r2SCAN meta-GGA predicts that AcOCl (P4/nmm) has a V<sub>zz</sub>(Cl) of -0.72 ×10²¹ V/m², a chlorine electric field gradient (EFG) asymmetry parameter of 0.00, an abs(C<sub>Q</sub>) for Cl of 1.43 MHz and a highest NQR transition frequency for Cl of 0.714 MHz. r2SCAN meta-GGA predicts that NbMnRuRh (F-43m) has a reflectance at 450 nm of 59 %, a reflectance at 550 nm of 59 %, a reflectance at 633 nm of 55 % and a reflectance at 650 nm of 55 %. r2SCAN meta-GGA gives Fe2CuAl (F-43m) a saturation magnetization of 1.20 T and a degree of spin polarisation at the Fermi energy of -31 %. Experimentally, it has a saturation moment per atom of 0.825 μB (polycrystal, 5 K, SQUID magnetometry at 5 T). r²SCAN+rVV10 predicts that Tl<sub>3</sub>OsBr<sub>7</sub> (P1) has a Curie-Weiss temperature θ<sub>CW</sub> of -75 K. r2SCAN meta-GGA predicts that Ta<sub>2</sub>WFe (P4/mmm) has an E<sub>form</sub> of -0.05 eV/atom. HSE06 hybrid DFT gives AcAgHg2F8 (I-4m2) a theoretical band-gap energy of 2.51 eV. r²SCAN+rVV10 predicts that tin(II) bromide (Pnma) has a mean atoms-in-molecules (AIM) basin volume for Sn of 24.1 Å^3 and a mean atoms-in-molecules (AIM) basin volume for Br of 34.7 Å^3. r²SCAN+rVV10 gives BaMgRuP (P4/nmm) a reflectance at 450 nm of 35 %, a reflectance at 550 nm of 41 %, a reflectance at 633 nm of 49 % and a reflectance at 650 nm of 49 %.